Q: What does DFT-r2SCAN give for W2Gd2O9 [P2_1/c, #14] (remark: the magnetic order is undecided)?
A: The net magnetic moment is 0.0 μB/atom.

Experiment gives Ta2O5 (Amm2) a band gap of 4.0 eV (powder, diffuse reflectance). Experiment gives Ta2O5 (phase not stated) a band gap of 4.0 eV (n-type). Experiment gives Ta2O5 (β (orthorhombic)) a density of 8.18 g/cm³ (296 K).
Q: What does r2SCANh give for Ta2O5 [C2, #5]?
A: The computed least direct gap is 4.23 eV, the computed band gap with spin-orbit coupling is 3.69 eV, the density is 9.42 g/cm³ and the energy above competing phases is 423 meV/atom.

Task: estimate the DFT-r2SCAN result for Ti3Mn3GaGe2 [P-62m].
Answer: bulk modulus 112 GPa

Task: estimate the DFT-r2SCAN result for the (110) surface of Li2PdGa [F-43m].
Answer: surface energy 1.0 J/m2